Computed values

Task: estimate the DFT (PBEsol) result for Pt₃Co (space group R3̄m).
Answer: net magnetic moment 0.70 μB per atom
When Co0.25Pt0.75 (Pm-3m) is measured, the saturation moment per atom is 0.61 μB.

Q: What does r2SCAN meta-GGA give for the Ta(Ti) defect in SnNbTi₂ (space group P4/mmm) (1 out of 16)?
A: The lattice constant a is 4.437 Å, the lattice constant c is 3.638 Å, the mean distance from the doped site to its 12 nearest neighbours is 2.963 Å and the change in volume per atom is 0.268 %.

Q: What does DFT (PBEsol) give for a neutral Zn vacancy in ScZnIn2 (space group Cmcm) (32-atom cell)?
A: The density of states within about 0.4 eV of the Fermi level is 0.478 states/eV per atom.

Q: What does DFT (PBEsol) give for the (010) AlInSe₂ surface (space group P1̄) (t_film = 15.1 Å)?
A: The ionization potential is 5.08 eV.

Task: estimate the DFT (PBEsol) result for the (10-10) surface of Mg3Y3Zn2Al (space group P-62m) (19.7 Å film).
Answer: surface energy 1.32 J/m²

Task: estimate the DFT (PBEsol) result for the Sr(K) defect in TaLa₂KO₆ (space group R3) (1 out of 4) (remark: doubtful: this method may have relaxed the cell to another structure than the given one).
Answer: substitution energy -0.68 eV

Task: estimate the DFT-LDA result for Ta substituting for Ni in L12 Ni3Fe (space group Pm-3m) (1 in 24).
Answer: density of states within about 0.4 eV of the Fermi level 1.063 states/eV per atom, spin polarisation near the Fermi level -53.90 % and largest spin moment on one atom 2.749 μB

Task: estimate the MACE-MPA-0 (machine-learned potential) result for Al₂FeMn (space group I4̄m2).
Answer: lowest optical phonon at the zone centre (negative if imaginary) 152.1 cm⁻¹

Task: estimate the r2SCAN meta-GGA result for the Te(S) defect (site 3 of 3) in wurtzite-stannite HgCu₂SiS₄ (1 out of 16).
Answer: substitution energy 1.09 eV

Q: What does DFT (PBEsol) give for InRbPo (space group P2₁/m)?
A: The volume is 40.8 Å³ per atom.

Q: What does DFT (PBEsol) give for GaCu₄Ge (space group Imma)?
A: The bulk modulus is 136 GPa.

Task: estimate the DFT (PBEsol) result for the neutral v(Ge) defect in PdPtMgGe (space group F4̄3m) (32-atom simulation cell, with respect to the elemental phases) (remark: doubtful).
Answer: formation energy 1.46 eV

Task: estimate the DFT (PBEsol) result for Tl₃Ca (space group Pm3̄m).
Answer: density of states within about 0.4 eV of the Fermi level 0.526 states/eV per atom

Q: What does r2SCANh give for the Ta(Hg) defect in stannite HgCu₂SiTe₄ (1 out of 5) (remark: doubtful)?
A: The computed widest gap near the Fermi level is 0.345 eV and the computed gap between filled and empty levels is 0.345 eV.

Task: estimate the DFT (PBEsol) result for a neutral Zn vacancy in Mg2HgZnTe4 (space group P3m1) (32-atom cell) (remark: doubtful).
Answer: net spin moment of the cell 0.259 μB and largest spin moment on one atom 0.042 μB

Q: What does PET-OMAD-S (machine-learned potential) give for the (100) Zn₂Cd₃Se₂Te₃ surface (space group Imm2) (t_film = 8.7 Å)?
A: The surface energy is 0.25 J/m².

Task: estimate the r2SCAN meta-GGA result for Mo₂WTaP₄ (space group P3m1).
Answer: formation energy -0.70 eV per atom

Q: What does HSE12 give for the (010) HgCd₂SeTe₂ surface (space group Cmc2₁) (t_film = 3.9 Å)?
A: The computed smallest direct gap is 2.497 eV.

Q: What does PET-OMat-S (machine-learned potential) give for Co4Ge6SnSi (space group Cm)?
A: The transverse speed of sound in a polycrystal is 2.642 km/s and the elastic Debye temperature is 356.8 K.

Task: estimate the r2SCAN+rVV10 result for the Cl(O) defect in spinel GeCu₂O₄ (space group I4₁/amd) (1 out of 16) (remark: doubtful).
Answer: net spin moment of the cell 0.020 μB and largest spin moment on one atom 0.642 μB

Task: estimate the r2SCAN meta-GGA result for the (001) Ni₄Pd₅ surface (space group Immm) (t_film = 10.8 Å).
Answer: mean distance to the nearest neighbour 2.561 Å, distance between the film's outermost nuclei 9.465 Å and shortest distance between two atoms 2.510 Å

Q: What does DFT (PBEsol) give for Li2TlAsS4 (space group I-42m)?
A: The computed band gap is 1.24 eV.

Task: estimate the DFT (PBEsol) result for the As(Sn) defect in Sn₂Zn₃Pt₂ (space group P6₃/mmc) (1 out of 12).
Answer: substitution energy 0.54 eV

Task: estimate the r2SCAN+D3(BJ) result for As₃S₂ (space group C2/m) (remark: doubtful: the cells may differ in a second way, such as a distortion that only some of them made, so their differences needn't come from the stated change).
Answer: volume 20.3 Å³ per atom